Calculations on ordered RuGe₀.₅Si₀.₅ (P2₁, monoclinic) with PET-OMat-S (machine-learned potential) (remark: without LO-TO splitting) yield a highest optical phonon frequency at Γ of 410 cm⁻¹. With PET-OMat-S (machine-learned potential), we obtain for Mo₅NbN₆ (C2/m, monoclinic) a polycrystalline shear modulus in the Voigt-Reuss-Hill approximation of 205.0 GPa, an E_Hill of 510.7 GPa, a Poisson's ratio νH in the Hill approximation of 0.245, an isotropic aggregate VP of 8.265 km/s, a shear sound speed (polycrystalline) of 4.800 km/s and a Debye temperature from elastic constants of 730.9 K. With PBE+D3(BJ), we obtain for AlB₅As₆ (Amm2, orthorhombic) a ΔHf of 0.5 eV atom⁻¹. Calculations on Al (Fm-3m) with DFT-PBE yield an elastic stiffness c44 of 35.03 GPa. In the lab, it shows a C44 of 28 GPa (fcc, single crystal, 300 K, literature measurements). Calculations on GeGaSbTe4 (R3m) with rev-vdW-DF2 (remark: doubtful) yield a DOS within ~0.2 eV of EF of 0.654 states/eV per atom. With MACE-MPA-0 (machine-learned potential), we obtain for Ge₂N₂O (Cmc2₁, orthorhombic) a V/N of 14 Å³/atom. When it is measured, the volume is 13.68 Å³/atom (diffraction). With optB88-vdW, we obtain for NbZrSr₂O₆ (P4/mmm, tetragonal) a DOS within ~0.2 eV of EF of 0.233 states/eV per atom. With DFT-r2SCAN, we obtain for Si2N2O (Cmc21) a V/N of 12 Å³/atom. Experimentally, Si2N2O (Cmc21) has a volume of 11.81 Å³/atom (diffraction). With DFT-r2SCAN, we obtain for VTa₃O₁₀ (Amm2, orthorhombic) a V/N of 16 Å³/atom. With rVV10, we obtain for ordered W₀.₅Mo₀.₅Te₂ (P6̄m2, hexagonal) (-1.6% [11̄00] uniaxial strain) a strain-induced change in total energy of 2.403 meV atom⁻¹ and a longitudinal stress in uniaxial tension (+) or compression (−) of -1.817 GPa. Calculations on RuAg2 (Fm-3m) with PET-OMat-S (machine-learned potential) (remark: without LO-TO splitting) yield a highest optical phonon frequency at Γ of 175 cm⁻¹. Calculations on face-centered cubic Pt with DFT (LDA) yield a DOS at the Fermi level of 1.894 states/eV per atom, a mean Fermi velocity ⟨vF⟩ of 4.370 10⁵ m/s, a polycrystalline shear modulus in the Voigt-Reuss-Hill approximation of 73.05 GPa, an E_Hill of 202.8 GPa, an elastic stiffness c11 of 373.0 GPa and an elastic stiffness c12 of 265.3 GPa. When it is measured, the shear modulus is 64 GPa (approximate, depends on sample preparation), the Young's modulus is 165 GPa (fcc, 298 K, annealed), the C11 is 347 GPa (fcc) and the C12 is 251 GPa (fcc).